DFT results

Crystal  Space group  Method  Remark  Result  experiment
Fe2TiHf  P4/mmm, No. 123  DFT-r2SCAN  -  free-carrier plasma frequency 3.20 eV; root-mean-square Fermi velocity 5.56 ×10⁵ m/s; ρ·λ 28.0 ×10⁻¹⁶ Ω m²; minimum unscreened plasma frequency 3.17 eV; largest intraband plasma frequency 3.21 eV; ρλ product along the best axis 27.8 ×10⁻¹⁶ Ω m²  -
SnAuSe2  R-3m, No. 166  DFT-r2SCAN  -  elastic modulus c11 114 GPa; elastic modulus c12 58.0 GPa; elastic modulus c13 62.2 GPa; elastic modulus c33 102 GPa; elastic modulus c44 21.6 GPa; elastic modulus c14 2.3 GPa  -
GaZr2N  R3m, No. 160  DFT-r2SCAN  -  elastic modulus c11 284 GPa; elastic modulus c12 80.0 GPa; elastic modulus c13 94.3 GPa; elastic modulus c33 264 GPa; elastic modulus c44 97.8 GPa; elastic modulus c14 -6.6 GPa  -
SiO2  Cc, No. 9  DFT-r2SCAN  -  bulk/shear modulus ratio 0.89; speed of longitudinal sound waves 4.90 km/s; speed of sound (transverse waves) 3.29 km/s; average acoustic velocity 3.59 km/s; Debye temperature 434 K; minimum lattice thermal conductivity 1.1 W/m·K  SiO2 (C2/c): mean speed of sound = 5.042 km/s (measured elastic constants); SiO2 (amorphous): transverse speed of sound = 3.8 km/s (298 K), Debye temperature = 495 K (from elastic constants, from low-temperature elastic constants); SiO2 (phase not stated): longitudinal speed of sound = 5.9 km/s (ceramic, density 2.63 g/cm3, plate impact tests)
Rh2Ni5Cr  Pbam, No. 55  DFT-r2SCAN  -  magnetic moment 0.2 μB/atom  -
Tl2CdSnSe4  I-42m  r2SCAN+rVV10  -  avg. Bader charge (Tl) 0.57 e; avg. Bader charge (Cd) 0.80 e; avg. Bader charge (Sn) 1.26 e; avg. Bader charge (Se) -0.80 e  -
Ti4PdS8  F-43m, No. 216  DFT-r2SCAN  -  ε2^inter(3 eV) 6.5; ε2^inter(5 eV) 10  -
BiSnSbO6  P-31c  DFT-r2SCAN  -  elastic modulus c11 279 GPa; elastic modulus c12 133 GPa; elastic modulus c13 98.4 GPa; elastic modulus c33 161 GPa; elastic modulus c44 73.1 GPa; elastic modulus c15 19.9 GPa  -
ZrHgNa2Se4  P2/m, No. 10  r2SCAN+rVV10  -  b-axis electron effective mass 0.30 mₑ; electron effective mass at 14° from [101] 0.86 mₑ; electron effective mass at 14° from [10−1] 3.1 mₑ  -
ZrCu2S3  P21/m, No. 11  DFT-HSE06  -  calculated E_gap 1.4 eV  -
C10H6Cu2N4  C2/c, No. 15  r2SCAN+rVV10  -  number of electrons in occupied 1s states per H atom 0.7; barycentre of the filled part of the H 1s band referenced to the valence band edge Ev -6.78 eV  -
Ga4Mg7  P-6m2, No. 187  DFT-r2SCAN  -  elastic modulus c11 108 GPa; elastic modulus c12 26.2 GPa; elastic modulus c13 31.7 GPa; elastic modulus c33 74.6 GPa; elastic modulus c44 26.9 GPa  -
Ba3Tl4Sb4  Immm  r2SCAN+rVV10  -  resistivity × MFP, worst axis 74.8 ×10⁻¹⁶ Ω m²  -
SnDy2S5  Pbam, No. 55  DFT-r2SCAN  -  number of electrons in occupied 5d states per Dy atom 1.8; number of electrons in occupied 5s states per Sn atom 1.2; barycentre of the filled part of the Sn 5s band referenced to the valence band edge Ev -8.21 eV; number of electrons in occupied 5p states per Sn atom 2.0; number of electrons in occupied 3p states per S atom 4.7; barycentre of the filled part of the S 3p band referenced to the valence band edge Ev -2.64 eV  -
PdGeS3  C2/m, No. 12  r2SCAN+rVV10  -  conduction-band density-of-states effective mass 1.0 mₑ; Nc at 300 K 2.5e+19 cm⁻³; spacing of the two lowest CBs 0.19 eV; mh 1.3 mₑ; hole density-of-states effective mass 1.7 mₑ; 300 K effective density of valence-band states NV 5.5e+19 cm⁻³  -
Al4Zn3AgLa2  P-4m2, No. 115  DFT-r2SCAN  -  number of electrons in occupied 3d states per Zn atom 9.9; Zn 3d-band center vs. EF (occupied states) -7.50 eV; number of electrons in occupied 3p states per Al atom 2.6; Al 3p-band center vs. EF (occupied states) -2.57 eV  -
CrZr2Si2  C2/m, No. 12  DFT-r2SCAN  -  maximum spin moment within an atomic sphere 2.55 μ_B  -
Ir4BaB4  P42/n, No. 86  DFT-r2SCAN  -  elastic modulus c11 311 GPa; elastic modulus c12 128 GPa; elastic modulus c13 188 GPa; elastic modulus c33 377 GPa; elastic modulus c44 94.4 GPa; elastic modulus c66 99.7 GPa  -
Zr3AlN  Cmcm  DFT-r2SCAN  metallic, and in good metals electrons carry most of the heat  Wiedemann–Franz electronic thermal conductivity at 300 K 23 W/m·K; bulk/shear modulus ratio 1.50; speed of longitudinal sound waves 6.79 km/s; speed of sound (transverse waves) 4.04 km/s; average acoustic velocity 4.47 km/s; Debye temperature 513 K; minimum lattice thermal conductivity 1.2 W/m·K  -
Ti2W2C3  C2/m  DFT-r2SCAN  -  modulus of rigidity (G) 166 GPa; Young's modulus 411 GPa; Poisson's ratio 0.24; ρ_calc 10.5 g/cm3; incompressibility K 256 GPa; Ranganathan–Ostoja-Starzewski anisotropy index 0.26  -
CsRb2BAs2  C2/c  r2SCAN+rVV10  -  convex hull distance ΔE_hull 1 meV/atom; atomization energy per atom 2.99 eV per atom; ρ_calc 3.63 g/cm3  -
LaPt2Ge3  I4/mmm  DFT-r2SCAN  -  ε2^inter(0.5 eV) 37; ε2^inter(0.75 eV) 30; ε2^inter(1 eV) 34; ε2^inter(1.25 eV) 21; ε2^inter(1.5 eV) 15; ε2^inter(2 eV) 15  -
NiSrP  P213, No. 198  DFT-r2SCAN  -  N(EF) 0.31 per eV per atom  -
Nb2S2ICl  Imm2, No. 44  DFT-HSE06  -  calculated E_gap 0.9 eV  -
CuFr3Cl5  I4/mcm, No. 140  r2SCAN+rVV10  -  Cu-site Vzz -19.2 ×10²¹ V/m²; EFG asymmetry parameter η at the Cu site 0.00; absolute value of the nuclear quadrupole coupling constant of copper 102 MHz; highest zero-field quadrupole resonance frequency of the Cu nuclei 51.1 MHz  -
Cd2CuRb3F9  C2/m, No. 12  r2SCAN+U  -  shortest Cu–F bond length 1.90 Å; shortest Cd–F bond length 2.20 Å; shortest Rb–F bond length 2.96 Å  -
CuAg2SbSe4  I-42m, No. 121  r2SCAN+rVV10  -  opaque-surface solar absorptance α_sol 70 %; light transmittance τv of a 10 nm layer 63 %; spectral extent of optical hyperbolicity 0.00 eV; mean ε2 over 800–2500 nm (interband only, no Drude term) 11  -
LiEuAsS3  P21/c  DFT-r2SCAN  -  heat of formation -1.3 eV per atom  -
GaSr5Ge2  I4/mcm, No. 140  DFT-r2SCAN  -  N(EF) 0.35 per eV per atom  -
CeHf3O8  P1  DFT-r2SCAN  -  elastic modulus c44 73.8 GPa; elastic modulus c55 104 GPa; elastic modulus c66 82.3 GPa; elastic modulus c14 6.4 GPa; elastic modulus c15 21.0 GPa; elastic modulus c16 3.2 GPa  -
Ba2ZnPuS5  Cmc21  r2SCAN+rVV10 shifted to the HSE06 gap  -  long-wavelength refractive index 2.45; high-frequency dielectric constant 5.98; refractive index at 589 nm 2.56; long-wavelength Δn 0.201; birefringence at a wavelength of 589 nm 0.243; photon energy at which the direct absorption coefficient reaches 1 μm⁻¹ 1.70 eV  -
AuRuNb6  Pm-3, No. 200  DFT-r2SCAN  -  volume-normalised absorption cross-section of a small spherical particle in water over 400–700 nm 9.8 μm²/μm³; volume-normalised absorption cross-section of a small spherical particle in water over 700–1350 nm 2.6 μm²/μm³  -